formula & symmetry & case & functional & result & experimental value \\
\hline
cubic perovskite thallium magnesium trifluoride & - & - & HSE06 with spin-orbit coupling & excess of the least direct gap over the band gap by HSE06 with spin-orbit coupling 0.13 eV; narrowing of HSE06's band gap by spin-orbit coupling 0.22 eV & - \\
LaPt2Sn & P63/mmc & - & r2SCAN meta-GGA & volume 22.2 Å³/atom & - \\
NaVTeO6 & P-421m & - & r²SCAN+U & density 4.70 g/cm³; energy above competing phases 73 meV/atom & - \\
CdAl2Te4 & I-42m & - & r2SCAN meta-GGA & volume 32.8 Å³/atom & - \\
Cu5In2Al3O10 & P-1 & - & r2SCAN meta-GGA & net moment 0.00 μB/atom & - \\
(11-20)-oriented SrPtSb-type BaPtAs surface & - & - & r2SCAN meta-GGA & work function 3.24 eV & - \\
La4Lu & I4/m & - & r²SCAN+rVV10 & volume 34.5 Å³/atom & - \\
YPd2Si2 & I4/mmm & - & r2SCAN meta-GGA & density 7.00 g/cm³; energy above competing phases -70 meV/atom; cohesive energy 5.31 eV/atom; states at Fermi level 0.42 per eV per atom & - \\
NbOI2 (niobium oxydiiodide) & C2 & - & HSE06 hybrid DFT & computed band gap 1.69 eV & NbOI2 (C2): optical gap = 1.74 eV (nanostructure, 100 nm, optical absorption) \\
ZrPdAu & Cmcm & - & r2SCAN meta-GGA & computed band gap 0.00 eV & - \\
RuIrSi & Pnma & - & r2SCAN meta-GGA & energy of formation -0.50 eV/atom & - \\
LiCaH3 & Pnma & - & r2SCAN meta-GGA & computed least direct gap 3.25 eV & - \\
HoNi2Si2 & I4/mmm & - & r2SCAN meta-GGA & density 7.70 g/cm³; energy above competing phases -58 meV/atom; states at Fermi level 0.59 per eV per atom & - \\
NbBS & R-3m & (0001) surface & r2SCAN meta-GGA & work function 5.81 eV & - \\
Na2Hg3S4 & Pbca & - & HSE06 hybrid DFT & computed least direct gap 2.22 eV & - \\
YSF (yttrium sulfofluoride) & P213 & - & r²SCAN+D4 & net moment 0.00 μB/atom & - \\